First-principles data

## Li2Mn3O7 (space group P-1)
r2SCAN+U results
density: 4.08 g cm⁻³
signed distance to the hull of all other phases (positive above): 18 meV/atom

## Ag2CdSiSe3S (space group Cm)
r2SCAN results
bulk modulus B_0: 55 GPa

## NiAs-type titanium arsenide (10-12)
r2SCAN+rVV10 results
workfunction: 4.13 eV

## SiAs4Te8 (space group F-43m)
AMSET (on r2SCAN's bands) results
μ_n in the cell: 412.4 cm²/Vs
hole mobility in the cell: 107.5 cm²/Vs

## delafossite silver indium oxide
HSE06 results
calculated E_g^dir: 2.52 eV
measured: smallest direct gap = 3.0 eV (3-layer polytype, powder, diffuse reflectance)

## Cr2F5 (space group C2/c)
r2SCAN+U results
bulk modulus B_0: 48 GPa

## Ga2O3 (space group Cc)
r2SCAN results
bulk modulus B_0: 57 GPa
measured: Ga2O3 (β, C2/m): bulk modulus = 202 GPa

## rubidium silver vanadium chloride (Rb2AgVCl6) (space group I4/m)
HSE06 results
calculated E_g^dir: 3.06 eV
density: 3.35 g cm⁻³
signed distance to the hull of all other phases (positive above): 10 meV/atom

## V-Ga compound V8Ga (space group I4/mmm)
r2SCAN results
calculated band gap E_g: 0.00 eV

## xanthiosite (nickel arsenate) (space group P21/c)
r2SCAN+U results
shear modulus μ: 69 GPa
Young's modulus (Y): 178 GPa

## BaSeF (310) (space group Cmce)
r2SCAN+rVV10 results
surface energy γ: 0.54 J m⁻²

## Ti6C3O2 (space group C2/m)
r2SCAN results
average volume per atom: 10.8 Å3/atom